DFT results

We ran PBE+D3(BJ) on arsenic replacing selenium (As_Se) (site 4 of 5) in Hf3SSe5 (P3m1) (x_As = 5%) (remark: doubtful) and found that its total magnetic moment per cell is 0.331 μ_B and its maximum site-projected spin moment is 0.042 μ_B. We ran PBE+D3(BJ) on a two-dimensional crystal of WS2 (Pmn2_1) (1 layer thick) (remark: doubtful) and found that its electron work function is 5.58 eV. Experiment gives WS2 (2H monolayer, P63/mmc) a work function of 4.2 eV (monolayer, UPS). When B20 AlPt (110) (thickness t = 10.4 Å) is calculated with DFT (PBEsol), the electron work function is 4.66 eV. We ran DFT (PBEsol) on ordered Ta0.5Nb0.5Te4 (100) (P422) (thickness t = 6.5 Å) and found that its electron work function is 4.71 eV.